1. Sn2Sb2Te5 (P-3m1): LAK computed smallest direct gap 0.340 eV
2. BaCa3O4 (Cmmm): r2SCAN formation energy -3.03 eV per atom
3. Ti2TaAl (P4/mmm): PBEsol volume 16.5 Å³ per atom
4. NaLiAgF6 (P-31c): PET-MAD-S 1.6 (machine-learned potential) volume 12.8 Å³ per atom
5. CaSbAsO6 (P312): revTPSS (remark: doubtful) hole mass (harmonic mean over directions) 3.732 m_e
6. tetragonal BiOBr, biaxially strained by -1.5% in the (001) plane: HSE06+D3 lattice constant a 3.838 Å, lattice constant c 8.672 Å, density 7.926 g/cm³, mean distance to the nearest neighbour 2.584 Å, shortest distance from O to its first shell of neighbours 2.300 Å, longest distance from O to its first shell of neighbours 2.300 Å; vs lab value: unstrained BiOBr (P4/nmm): a = 3.925 Å (powder), density = 8.1 g/cm³
7. Sr2NiAuAl4 (Amm2), biaxially strained by -3% in the (001) plane: r2SCAN density of states within about 0.2 eV of the Fermi level 0.448 states/eV per atom, mean in-plane stress, positive in tension -5.029 GPa
8. BaSrPb2Se4 (P2/m): SOGGA elastic Debye temperature 210.6 K
9. Na2PtS2 (Immm): optPBE-vdW volume 20.3 Å³ per atom
10. SrMnCl4 (P2/m): PBEsol magnetic moment 0.83 μB per atom
11. Ca2MgGeN (P4/mmm): SOGGA density of states within about 0.2 eV of the Fermi level 0.481 states/eV per atom, shear modulus (Hill average) 48.06 GPa, Young's modulus (Hill average) 116.2 GPa, elastic constant C11 123.2 GPa, elastic constant C12 17.19 GPa, elastic constant C13 46.91 GPa
12. Co2Pt5Ir3Si5 (R3m): PET-OMat-S (machine-learned potential) (remark: without LO-TO splitting) highest zone-center phonon 376 cm⁻¹
13. Pd2NiSi4 (C2/m), -0.8% [100] uniaxial strain: PBEsol+DMFT largest lasting moment of a d shell in the paramagnet 0.016 μB, largest instantaneous moment of a d shell 0.971 μB, mass enhancement of the quasiparticles 1.040
14. Sr3MgFe2O9 (P-3m1): PBEsol+SOC largest spin moment on one atom 2.200 μB, largest orbital moment on one atom, in size 0.003 μB
15. MgIn2SiTeSe3 (Cm): HSE06 (remark: doubtful: it includes the strain energy of another functional's geometry) formation energy -0.58 eV per atom
16. C14H12CoN2O10 (P-1), pressure: 8 GPa: LDA largest spin moment on one atom 0.000 μB